Simulation summary

cubic Hf4H7 (P-43m) / r²SCAN / density 11.63 g/cm³ / energy above competing phases 3 meV/atom / cohesive energy 4.32 eV/atom / states at Fermi level 0.28 per eV per atom
monoclinic MnFeAs2 (C2/m) / r²SCAN / calculated band gap 0.0 eV
tetragonal Mn2IrPd (P4/mmm) / GGA-PBE / density 11.81 g/cm³ / energy above competing phases 135 meV/atom / cohesive energy 4.89 eV/atom / states at Fermi level 0.63 per eV per atom
hexagonal VCo3 (P63/mmc) / r²SCAN / largest atomic moment 1.21 μB / magnetisation 0.51 T / size of the spin polarisation at Fermi level 91 %
tetragonal strontium chromite / r²SCAN+U / formation energy -2.6 eV per atom
rhombohedral manganese disulphide (R-3m) / r²SCAN+rVV10 / volume 19 Å³ per atom; vs observed: MnS2 (Pa-3): volume = 18.76 Å³/atom (diffraction)
triclinic Cs2NSe6 (P-1) / r²SCAN / formation energy -0.5 eV per atom
LuSiF7 (P21) / r²SCAN / magnetic moment 0.0 μB per atom
orthorhombic TlAgS (Cmcm) / r²SCAN+rVV10 / magnetic moment 0.0 μB per atom
monoclinic Nd6O8(O2) (C2/m) / HSE (remark: 4f levels left out) / calculated least direct gap 5.43 eV
MgV2O4 (I41/a) / r²SCAN+U / density 4.22 g/cm³; vs observed: MgV2O4 (spinel, Fd-3m): density = 4.246 g/cm³ (X-ray density)
orthorhombic Co3IrBe4 (Cmmm) / GGA-PBE / formation energy -0.4 eV per atom
monoclinic tetrapotassium divanadate (C2/m) / r²SCAN+U / calculated band gap 3.9 eV
tetragonal CaLaAlO4 (I4mm) / r²SCAN / magnetic moment 0.0 μB per atom
Fe2CrF6 (P2) / r²SCAN+U / formation energy -2.5 eV per atom
monoclinic HfO2 (P21/c) / an optimally tuned hybrid with spin-orbit coupling / calculated band gap 6.4 eV; vs observed: band gap = 5.7 eV (monoclinic)
triclinic Au2O(PO4) (P-1) / r²SCAN+rVV10 / magnetic moment 0.0 μB per atom
CaIBr (I4/m) / r²SCAN / calculated band gap 4.6 eV
tetragonal Tl2CdTe4 (I-4) / r²SCAN+rVV10 / volume 36 Å³ per atom
RbScI3 (P63/mmc) / r²SCAN+rVV10 / density 4.43 g/cm³ / energy above competing phases 10 meV/atom / cohesive energy 3.35 eV/atom / states at Fermi level 0.41 per eV per atom
orthorhombic Zn2SiS4 (Pmn21) / r²SCANh / calculated least direct gap 4.30 eV / density 3.29 g/cm³ / energy above competing phases 15 meV/atom
tetragonal FeCo3 (P4/mmm) / r²SCAN / shear modulus 108 GPa / Young's modulus 275 GPa
YCuAl3 (I4mm) / GGA-PBE / formation energy -0.5 eV per atom
wolframite-type ferrous molybdate (P2/c) / r²SCAN / density 5.58 g/cm³ / energy above competing phases 19 meV/atom / cohesive energy 5.52 eV/atom / states at Fermi level 0.40 per eV per atom; vs observed: FeMoO4 (β (MnMoO4 type, monoclinic), C2/m): density = 4.368 g/cm³ (X-ray density)